Simulation summary

## Ca3V2O8(20-1) (C2/m, No. 12)
r²SCAN results
ionization energy: 5.51 eV

## blue gold (AuIn2), compare: elements
RPBE results
volume in RPBE: 25.97 Å³ per atom
formation energy in RPBE: -0.239 eV per atom
measured: volume 22.91 Å³/atom (diffraction), formation enthalpy -18 kcal/mol, or -0.26 eV/atom (298.15 K)

## wurtz-stannite Ag2CdSiS4
HSE06 results
calculated least direct gap: 2.20 eV
measured: band gap 2.56 eV (powder, diffuse reflectance)

## SrAlH5(111) (Pbcm, No. 57)
r²SCAN results
ionization energy: 5.44 eV

## Ti2CoNi(212) (P4/mmm, No. 123)
r²SCAN results
work function: 3.77 eV

## Mn2V3O8 (P63, No. 173)
r²SCAN+U results
bulk modulus: 141 GPa

## KIrSe2 (P-3m1, No. 164)
r²SCAN results
bulk modulus: 65 GPa

## Na3PdIn3O8(001) (C2/m, No. 12)
r²SCAN results
ionization energy: 2.60 eV

## GeP2S6 (R3, No. 146)
a photovoltaic cell's simulation (drift-diffusion, with HSE06's gap and AMSET on r²SCAN's bands) results
cell efficiency in sunlight: 12.24 %
fill factor in sunlight: 80 %
short-circuit current per watt in sunlight: 149 mA/W
open-circuit voltage in sunlight: 1.02 V

## scheelite-type LiGdMo2O8 (I-4, No. 82)
r²SCAN+U results
energy of formation: -2.49 eV/atom

## MgSb2Te4 (R-3m, No. 166)
diffusion Monte Carlo on cohesion (with LDA's fixed nodes) results
cohesive energy by diffusion Monte Carlo: 2.78 eV per atom

## TaCo2B (P21/c, No. 14)
r²SCAN results
shear modulus: 166 GPa
Young's modulus: 412 GPa

## Cu2MgIn2S5 (Cm, No. 8)
r²SCAN results
density: 4.18 g/cm³
energy above competing phases: 23 meV/atom
cohesive energy: 3.73 eV/atom

## CsCuO2 (Cmcm)
HSE06 results
calculated least direct gap: 3.29 eV

## Ca3P2 (P-3m1, No. 164)
AFQMC on cohesion (against r²SCAN) results
correction by AFQMC to the cohesive energy: -0.20 eV per atom

## AlNb3O9 (C2/c, No. 15)
HSE06 results
calculated least direct gap: 4.98 eV
calculated band gap with spin-orbit coupling: 4.96 eV